trigonal NbVC [No. 156]; DFT-r2SCAN; density of states within about 0.2 eV of the Fermi level: 0.404 states/eV per atom; mean Fermi velocity: 2.697 10⁵ m/s
ilmenite TiFeO₃ [No. 148]; DFT-PBEsol; density of states within about 0.4 eV of the Fermi level: 0.379 states/eV per atom; spin polarisation near the Fermi level: -99.56 %; largest spin moment on one atom: 3.321 μB; vs experimental value: ordered moment = 4 μB (ilmenite, for Fe)
SrCu2O2 [I41/amd]; DFT-r2SCAN; lattice constant a: 5.458 Å; lattice constant c: 9.842 Å; vs experimental value: a = 5.48, c = 9.82 Å
CoCuAl [F-43m], (110) surface, 5.9 Å film; DFT-PBE (remark: doubtful); density of states within about 0.2 eV of the Fermi level: 0.818 states/eV per atom; spin polarisation near the Fermi level: -32.38 %; largest spin moment on one atom: 1.440 μB
hexagonal TaPbS₂(112̄0) surface [No. 194], 6.8 Å thick layer; DFT-PBEsol; theoretical band gap: 0.00 eV; vs experimental value: bulk TaPbS2 (P63/mmc): band gap = 0 eV (a metal, no gap)
monoclinic LaScO₃ [No. 11]; DFT-r2SCAN (remark: doubtful: it includes the strain energy of another functional's geometry); formation energy: -3.78 eV/atom
orthorhombic Sb₂Se₃ [No. 62]; DFT (LDA) (remark: doubtful: it includes the strain energy of another functional's geometry); formation energy: -0.21 eV/atom; vs experimental value: formation enthalpy = -127.7 kJ/mol (298 K)
orthorhombic CaC₂(001) surface [No. 63], 11.9 Å thick layer; DFT-PBEsol; theoretical band gap: 0.00 eV